Computed values

crystal	space group	system	measured	theory	remark	result
GeSi3	P3m1	-0.8% uniaxial strain along [0001]	-	GGA-PBE	-	strain energy per atom 0.796 meV atom⁻¹; longitudinal stress in uniaxial tension (+) or compression (−) -1.488 GPa
Ga2AlSb3	I-4m2	-	-	GW (G₀W₀@PBE)	-	theoretical band-gap energy 0.77 eV
orthorhombic Al4TaTi	Amm2	-	-	r²SCAN	-	a 3.981 Å; cell length b 3.909 Å; unit-cell edge length c 12.16 Å; mass per unit volume 5.909 g/cm3; ⟨dNN⟩ 2.716 Å
tetragonal ordered Sr0.5Ca0.5TaO3	I-42m	-	-	SevenNet-0 (machine-learned potential)	-	V/N 13.0 Å^3/atom
monoclinic InO2ScSe	P2/m	-	-	AM05	-	theoretical band-gap energy 0.00 eV
tetragonal BaCPd2S	P4mm	-	-	PET-MAD-S 1.6 (machine-learned potential)	-	C11 48.22 GPa; C12 100.8 GPa; C13 37.40 GPa; C33 74.77 GPa; C44 14.12 GPa
cubic O3W	-	uniaxial [110] strain of -1.5%	unstrained O3W (P21/c): density 7.16 g/cm³ (specific gravity)	GGA-PBEsol	-	mass per unit volume 7.043 g/cm3; ⟨dNN⟩ 1.897 Å; shortest W nearest-neighbour distance 1.896 Å; longest W–X distance (X = first-shell neighbor) 1.901 Å; mean transverse normal strain 0.517 %
tetragonal ordered Hf0.5Zr0.5SiO4	I-4m2	-	-	LAK	-	theoretical smallest direct gap 5.625 eV
rhombohedral GeSi12Sn	R3m	-	-	PET-MAD-S 1.6 (machine-learned potential)	-	Hill shear modulus 49.53 GPa; Young's modulus (Voigt–Reuss–Hill average) 123.4 GPa; C11 152.7 GPa; C12 48.13 GPa; C13 38.96 GPa; C33 169.4 GPa
rhombohedral NaS2Yb	R-3m	uniaxial [0001] strain of -2%	unstrained NaS2Yb (R-3m): volume 21.68 Å³/atom (293 K, diffraction)	r²SCAN	-	V/N 21.3 Å^3/atom
rhombohedral BInP2	R3m	-	-	GGA-PBEsol	-	V/N 17.9 Å^3/atom
rhombohedral ordered Si0.5Sn0.5	R3m	-	-	GGA-PBE	-	density of states N(E) averaged over approximately EF ± 0.2 eV 0.094 states/eV per atom
BaMgSTe	R3m	-	-	HSE06	-	theoretical band-gap energy 2.51 eV
rhombohedral AgS2Sb	R-3m	-	-	GGA-PBE	-	lowest zone-centre optic mode frequency (negative when imaginary) 54.67 cm^-1
tetragonal AgBr6Cs2P	P4/mmm	-	-	r²SCAN	-	V/N 31.9 Å^3/atom
tetragonal FeMnNi6	P4/mmm	ε_biax = -3% in the (001) plane, all other strains zero	-	MEAM (force field)	-	strain energy per atom 27.72 meV atom⁻¹; mean biaxial stress (tension positive) -14.18 GPa
In3CuSn	Cm	-	-	LDA	-	density of states N(E) averaged over approximately EF ± 0.2 eV 0.418 states/eV per atom
Mo3TaS6Se2	P3m1	-3% biaxial strain in the (0001) plane	-	PBE+D3(BJ)	-	strain perpendicular to the (0001) plane 1.023 %
CuAu-ordered GaSb0.5As0.5	-	+0.8% (100) biaxial strain	-	PET-OMat-S (machine-learned potential)	-	V/N 27.2 Å^3/atom
MgPb4S3Se2	Cm	+4.5% shear strain between [001] and [010]	-	HSE06@PBE	-	theoretical band-gap energy 1.00 eV
LiGaO2	Pna21	-	-	revPBE	doubtful: it includes the strain energy of another functional's geometry	relative energy vs. the R-3m polymorph 2.89 meV atom⁻¹
Zr3N4	Fd-3m	-	-	GGA-PBE	doubtful	directionally averaged hole effective mass (harmonic mean) 0.651 mₑ
hexagonal BN	P6_3/mmc	-1% (0001) biaxial strain	-	rVV10	-	strain energy per atom 6.165 meV atom⁻¹; mean biaxial stress (tension positive) -11.03 GPa
rhombohedral C5Nb4V	R-3m	under an applied pressure of 6 GPa	-	PET-MAD-S 1.6 (machine-learned potential)	-	V/N 10.6 Å^3/atom